DFT results

Crystal	Space group	measured	Theory	Atomic volume [Å3/atom]
Mg₅SnTe₃	No. 160	-	r2SCAN meta-GGA	31.5
RbLu₃Au₂O₆	No. 166	-	HSE06 hybrid DFT	16.0
La₃Al	No. 139	-	GGA-PBE	30.6
Ca₂NiSbO₆	No. 2	-	r2SCAN+U	11.4
chalcopyrite CuBSe₂	-	-	r2SCAN+rVV10	16.7
Ba₂B₅O₉Cl	No. 9	Ba2B5O9Cl (Pnn2): volume 13.24 Å³/atom (293 K, diffraction)	r2SCAN meta-GGA	13.2
NiNbSe₃	No. 11	-	r2SCAN+rVV10	20.8
Ba3Ni2O4(PO4)2	R-3m	-	r2SCAN+U	13.9